DFT results

Q: What does r2SCAN meta-GGA give for intermetallic FeNi8Au2 (space group C2/m, no. 12)?
A: The calculated bandgap is 0.00 eV.

Q: What does M05 give for In4Ta2O11 (indium tantalum oxide) (space group P-1, no. 2)?
A: The calculated bandgap is 4.18 eV.

Task: estimate the HSE06 hybrid DFT result for intermetallic W8Re (space group I4/mmm, no. 139) (constrained to the Nb8Re lattice).
Answer: calculated bandgap 0.00 eV

Q: What does HSE06 hybrid DFT give for Ba2GdO6Sb (space group P4/mmm, no. 123) (P4/mmm ordering, 67% unlike pairs)?
A: The calculated bandgap is 3.01 eV.
Experimentally, Ba2GdO6Sb (Fm-3m) has a band gap of 4.46 eV (UV-Vis reflectance).